Simulation summary

Formula & Space group & Case & Functional & Calculated VBM–CBM gap [eV] & lab value \\
\hline
CsF₆TiTl & No. 156 & - & GW (G₀W₀@PBE) & 7.82 & - \\
H₄K₂Pt & No. 139 & (100) slab, 14.2 Å thick film & PBE0@PBE & 4.46 & - \\
YPtSb & F-43m & (110) surface, 13.8 Å film & r2SCAN meta-GGA & 0.00 & bulk YPtSb (F-43m): band gap = 0.16 eV (high-temperature resistivity) \\
GeSiN2O & Cm & (010) surface, 7.5 Å film & DFT (PBE) & 1.46 & - \\
CNb₂Sb MAX phase & - & (11-20) slab, 5.0 Å thick film & r²SCAN+SOC & 0.00 & - \\
orthorhombic MgN₂Si & - & (100) slab, 10.6 Å thick film & DFT (PBE) & 2.14 & bulk MgN2Si (Pna21): band gap = 5.6 eV (X-ray emission and absorption) \\
O₂Ti & - & (100) slab, ~14 Å thick & DFT-LDA & 2.10 & - \\
HfZrCN & R3m & (11-20) surface, 9.7 Å film & rev-vdW-DF2 & 0.00 & - \\